DFT results

With r2SCAN meta-GGA, we obtain for the (10-11) face of Hf<sub>2</sub>N<sub>2</sub>Se (P-3m1) (8.4 Å film) a computed VBM–CBM gap of 0.00 eV.
Calculations on Ge2SSe (P21/m) with HSE06@PBE yield a computed VBM–CBM gap of 1.52 eV. Measurements on Ge2SSe (alloy, Pnma) find a band gap of 1.28 eV (optical absorption).
With DFT (PBEsol), we obtain for the (010) face of B<sub>2</sub>NAs (Cm) (8.4 Å film) a computed VBM–CBM gap of 0.81 eV.
With revPBE, we obtain for V<sub>12</sub>FeCoNi<sub>2</sub> (Fm-3) a computed VBM–CBM gap of 0.00 eV.
With vdW-DF-cx, we obtain for a freestanding sheet of ZrSnSe<sub>4</sub> (P2/m) (2 layers) a computed VBM–CBM gap of 0.00 eV.
Calculations on Ge<sub>7</sub>SnSi<sub>2</sub> (Imm2) with PBE0@PBE yield a computed VBM–CBM gap of 1.27 eV.
Calculations on CoCrSi<sub>2</sub> (P2<sub>1</sub>) with DFT (PBEsol) yield a computed VBM–CBM gap of 0.00 eV.
Calculations on the (110) face of NbRh (P4/mmm) (8.0 Å film) with r2SCAN meta-GGA yield a computed VBM–CBM gap of 0.00 eV. When bulk NbRh (L1_0, P4/mmm) is measured, the band gap is 0 eV (a metal, no gap).
Calculations on 2H-tin disulfide (P-3m1) with HSE06 hybrid DFT yield a computed VBM–CBM gap of 2.08 eV. When it is measured, the band gap is 2.3 eV (hexagonal).
With PW91, we obtain for the (010) face of HfZrN<sub>2</sub> (C2/m) (6.5 Å film) a computed VBM–CBM gap of 0.00 eV.
With HSE06@PBE, we obtain for Rb<sub>4</sub>HCl<sub>3</sub> (P4/mmm) a computed VBM–CBM gap of 4.28 eV.
With HSEsol, we obtain for NbVSn<sub>2</sub>O<sub>8</sub> (Immm) a computed VBM–CBM gap of 1.96 eV.
Calculations on Th<sub>3</sub>Si<sub>2</sub> (P4/mbm) with r2SCAN meta-GGA yield a computed VBM–CBM gap of 0.00 eV.
Calculations on a freestanding sheet of Hf<sub>2</sub>ZrSe<sub>6</sub> (R-3) (2 layers) with DFT-LDA yield a computed VBM–CBM gap of 0.29 eV.
Calculations on the (100) face of Ta<sub>2</sub>Se (P4/nmm) (6.7 Å film) with DFT (PBE) yield a computed VBM–CBM gap of 0.00 eV. Measurements on bulk Ta2Se (P4/nmm) find a band gap of 0 eV (a metal, no gap).
Calculations on a thin (110)-oriented layer of SnO<sub>2</sub> (tin dioxide) (about 7 Å thick, with Hf for the outermost Sn) with DFT (PBE) yield a computed VBM–CBM gap of 1.67 eV.
With r2SCAN+SOC, we obtain for the (110) face of HfTiGe<sub>2</sub>Si<sub>2</sub> (F222) (8.7 Å film) a computed VBM–CBM gap of 0.00 eV.
With HSE06 hybrid DFT, we obtain for the (100) face of ZrTiO<sub>4</sub> (zirconium titanate) (I-4m2) (3.9 Å film) a computed VBM–CBM gap of 5.18 eV. In experiments on bulk ZrTiO4 (alloy, Pbcn), the band gap is 3.65 eV (diffuse reflectance at room temperature).
With r2SCAN+D3(BJ), we obtain for a freestanding sheet of Sb<sub>2</sub>S<sub>3</sub> (antimony trisulfide) (R-3m) (2 layers) a computed VBM–CBM gap of 0.63 eV. Experimentally, bulk Sb2S3 (orthorhombic) has a band gap of 1.7 eV (0 K, approximate).
Calculations on Si2GeO6 (C222) with HSE06@PBE yield a computed VBM–CBM gap of 6.57 eV.
With HSE06@PBE, we obtain for the (10-10) surface of Ge3Si (P63mc) (3.5 Å film, hydrogen-capped) a computed VBM–CBM gap of 2.35 eV.
With DFT-LDA, we obtain for the (110) face of Fe<sub>3</sub>Al (triiron aluminide) (Fm-3m) (8.0 Å film) a computed VBM–CBM gap of 0.00 eV. Measurements on bulk Fe3Al (Fm-3m) find a band gap of 0 eV (metallic, no gap).
Calculations on rock-salt magnesium selenide with HSE06 hybrid DFT yield a computed VBM–CBM gap of 2.61 eV. As measured, MgSe (zinc blende, F-43m) has a band gap of 4.05 eV (300 K).
Calculations on the (11-20) surface of CuCrS2 (R3m) (3.5 Å film) with DFT (PBEsol) yield a computed VBM–CBM gap of 0.00 eV. As measured, CuCrS2 (R3m) has a band gap of 0.83 eV (nanostructure, UV-vis-NIR absorption).
Calculations on Ge<sub>2</sub>Bi<sub>2</sub>Te<sub>5</sub> (Cm) with HSE06 hybrid DFT yield a computed VBM–CBM gap of 0.44 eV.
Calculations on the (100) surface of orthorhombic MgSiN2 (Pna21) (5.3 Å film) with HSE06@PBE yield a computed VBM–CBM gap of 3.49 eV. In the lab, bulk MgSiN2 (Pna21) shows a band gap of 5.6 eV (X-ray emission and absorption).
Calculations on the (11-20) face of HgZnTe<sub>2</sub> (R3m) (6.8 Å film) with DFT (PBE) yield a computed VBM–CBM gap of 1.03 eV.
With HSE06 hybrid DFT, we obtain for a freestanding sheet of TiSnTe<sub>2</sub>Se<sub>2</sub> a computed VBM–CBM gap of 0.00 eV.
Calculations on Si<sub>7</sub>Ge (P-43m) with DFT-LDA yield a computed VBM–CBM gap of 0.35 eV.
With PBE+D3(BJ), we obtain for a freestanding sheet of WMoTe<sub>4</sub> (Pmn2<sub>1</sub>) (4 layers) a computed VBM–CBM gap of 0.00 eV.
With DFT (PBEsol), we obtain for a freestanding sheet of ScSb<sub>3</sub>Te<sub>6</sub> a computed VBM–CBM gap of 0.83 eV.
With DFT (PBE), we obtain for thortveitite-type magnesium pyroarsenate a computed VBM–CBM gap of 3.42 eV.